With GGA-PBEsol, we obtain for Co4Cu3Ni (Immm, no. 71) an energy of formation of 0.1 eV/atom. With r2SCAN+rVV10, we obtain for SnMoSe4 (Cm) an energy of formation of -0.3 eV/atom. With mBEEF, we obtain for Zr4RuPd (P4/mmm, no. 123) (remark: doubtful: it includes the strain energy of another functional's geometry) an energy of formation of -0.5 eV/atom. Experimentally, unstrained CdTe (zincblende, F-43m) has an electron mass of 0.11 m_e (300 K). With HSE, we obtain for wurtzite cadmium(II) telluride (P63mc, no. 186) (+1.2% shear, axes [11-20] and [1-100]) a mean electron mass of 0.10 m_e. Calculations on Cr2GaC MAX phase (P63/mmc) (-2% biaxial strain in the (0001) plane) with GGA-PBEsol yield a density of states within about 0.2 eV of the Fermi level of 0.737 states/eV per atom, an energy relative to the unstrained cell of 9.477 meV/atom and a mean in-plane stress, positive in tension of -7.480 GPa. With rev-vdW-DF2, we obtain for SeOCl2 (P21/m, no. 11) (at a pressure of 0.5 GPa) an onset of strong absorption (10 per μm) of 3.000 eV, a reflectance at 589 nm of 19.37 %, a refractive index at 589 nm of 2.572, an extinction coefficient at 589 nm of 0.000, a refractive index at 193 nm of 1.685 and an extinction coefficient at 193 nm of 0.360. Calculations on RhPt5Ni4 (P4/mmm, no. 123) with r²SCAN yield a density of 16.24 g/cm³, a mean distance to the nearest neighbour of 2.628 Å, a lattice constant a of 2.712 Å, a lattice constant c of 18.25 Å and a mean distance from the Ni site to its 12 nearest neighbours of 2.651 Å. Calculations on BaNa2GeSSe3 (Cm, no. 8) (biaxial ε∥ = +1%, (001) plane) with SevenNet-0 (machine-learned potential) yield an energy relative to the unstrained cell of 0.665 meV/atom and a mean in-plane stress, positive in tension of 0.372 GPa. Calculations on Zn4S2SeTe (Pm) with GGA-PBEsol yield an energy of formation of -0.6 eV/atom. Calculations on Ti12CO3N2 (Cmm2) (at 7.5 GPa) with HSE yield a calculated band gap of 0.0 eV. Calculations on CrAu3 (Pm-3m) (-2% biaxial strain in the (001) plane) with GGA-PBEsol yield a net moment of 1.1 μB/atom. With GGA-PBEsol, we obtain for Ta3Ru (P4/mmm, no. 123) (biaxial ε∥ = -0.75%, (001) plane) a volume of 16 Å³/atom. With MS-PBEl, we obtain for Ti3MoCo2 (P-3m1, no. 164) a density of states within about 0.2 eV of the Fermi level of 0.473 states/eV per atom. With r2SCAN+D3(BJ), we obtain for As2SSe2 (R-3m, no. 166) (at a pressure of 2 GPa) a volume of 21 Å³/atom. In the lab, unstrained LiH3O2 (C2/m) shows a volume of 7.59 Å³/atom (diffraction). With HSE06+D3, we obtain for LiH3O2 (C2/m, no. 12) (biaxial ε∥ = +0.75%, (001) plane) a volume of 7 Å³/atom. With PET-OMat-S (machine-learned potential), we obtain for Hg3CdS4 (P-43m, no. 215) a volume of 27 Å³/atom. In experiments on unstrained Fe (fcc, Fm-3m), the ordered moment is 0.7 μB (for Fe, metastable fcc phase). With r²SCAN, we obtain for fcc Fe (Fm-3m) (-0.5% uniaxial strain along [110]) a density of states within about 0.2 eV of the Fermi level of 0.805 states/eV per atom, a mean Fermi velocity of 4.544 10⁵ m/s, a spin polarisation near the Fermi level of -67.07 %, a largest spin moment on one atom of 2.845 μB, an energy relative to the unstrained cell of -12.72 meV/atom and a uniaxial stress, positive in tension of 8.175 GPa. With MS2, we obtain for HfCo2NiSi5 (P3m1, no. 156) (remark: doubtful: it includes the strain energy of another functional's geometry) an energy of formation of -0.3 eV/atom. Calculations on Ti3Co4 (I4/mmm, no. 139) with GGA-PBEsol yield a volume of 13 Å³/atom. Calculations on Zr5SnN8 (F-43m) with PET-OMAD-S (machine-learned potential) yield an energy of formation of -1.4 eV/atom. With GGA-PBEsol, we obtain for quaternary Heusler CrFeCoGe (F-43m, no. 216) (biaxial ε∥ = -1.6%, (001) plane) a volume of 11 Å³/atom. With HISS, we obtain for LaNiO2 (P4/mmm) a calculated band gap of 0.0 eV. Calculations on HfMnCoPt (Pmmm, no. 47) (biaxial ε∥ = +0.5%, (001) plane) with GGA-PBEsol yield a density of states within about 0.2 eV of the Fermi level of 0.630 states/eV per atom, a mean Fermi velocity of 3.588 10⁵ m/s, a spin polarisation near the Fermi level of -64.37 %, a largest spin moment on one atom of 3.142 μB, an energy relative to the unstrained cell of 0.630 meV/atom and a mean in-plane stress, positive in tension of 1.348 GPa. Calculations on COSe (R3m, no. 160) with HSE06+D3(BJ) yield a volume of 23 Å³/atom.